DFT results

Lu₅Pt₂Sn intermetallic (No. 140) by DFT-r2SCAN → volume 23.9 Å³/atom
Ni₅Al₃Si₇ (nickel aluminum silicide) (No. 119) by DFT-r2SCAN → volume 13.3 Å³/atom
Li5TeI3 (P-3m1) by r2SCAN+rVV10 → volume 28.7 Å³/atom
NaAu₂ intermetallic (No. 227) by DFT-r2SCAN → volume 20.1 Å³/atom; vs experimental value: volume 20.16 Å³/atom (diffraction)
perovskite SrHfS3 (Pnma) by r2SCAN+rVV10 → volume 23.0 Å³/atom
Ba₂Pt₂ZnI₂ (barium platinum zinc iodide) (No. 139) by r2SCAN+rVV10 → volume 30.9 Å³/atom
YWTc₂ intermetallic (No. 225) by r2SCAN+rVV10 → volume 16.7 Å³/atom
rock-salt SrO (Fm-3m) by r2SCAN+rVV10 → volume 17.0 Å³/atom; vs experimental value: volume 17.18 Å³/atom (diffraction)